{"formula": "Tl₂SrXeS₂", "sg": "P-3m1", "xc": "rev-vdW-DF2", "calculated band gap [eV]": 1.84}
{"formula": "NpAl2", "sg": "Fd-3m", "xc": "r2SCAN", "calculated band gap [eV]": 0.00, "lab value": "band gap = 0 eV (MgCu2 type, metallic, no gap)"}
{"formula": "LiYTe₂", "sg": "P-3m1", "xc": "r2SCAN+rVV10", "calculated band gap [eV]": 1.25}
{"formula": "RbSiHS", "sg": "P2₁/m", "xc": "r2SCAN+rVV10", "calculated band gap [eV]": 1.40}
{"formula": "iridium diboride (IrB₂)", "sg": "C2/m", "xc": "r2SCAN+rVV10", "calculated band gap [eV]": 0.00}
{"formula": "ordered PtI₁.₅Cl₀.₅", "sg": "P2₁/c", "xc": "r2SCAN+rVV10", "calculated band gap [eV]": 1.40}
{"formula": "potassium nitrite (KNO₂)", "sg": "Imm2", "xc": "HSE06", "calculated band gap [eV]": 4.44}
{"formula": "Nb₇B₄C₄", "sg": "Immm", "xc": "r2SCAN", "calculated band gap [eV]": 0.00}
{"formula": "arsenic trioxide (As₂O₃)", "sg": "Cc", "xc": "DD-r2SCANH with spin-orbit coupling", "calculated band gap [eV]": 6.01, "lab value": "As2O3 (phase not stated): band gap = 4.0 eV (approximate value)"}
{"formula": "silver molybdate (Ag₂MoO₄)", "sg": "Fd-3m", "xc": "HSE06", "calculated band gap [eV]": 3.59, "lab value": "optical gap = 3.38 eV (the highest of five samples, the lowest being 3.30 eV, at an unstated temperature, by diffuse reflectance, on a powder)"}
{"formula": "CeNiSn", "sg": "Pnma", "xc": "r2SCAN", "calculated band gap [eV]": 0.00}
{"formula": "NaLa", "sg": "P-3m1", "xc": "r2SCAN", "calculated band gap [eV]": 0.00}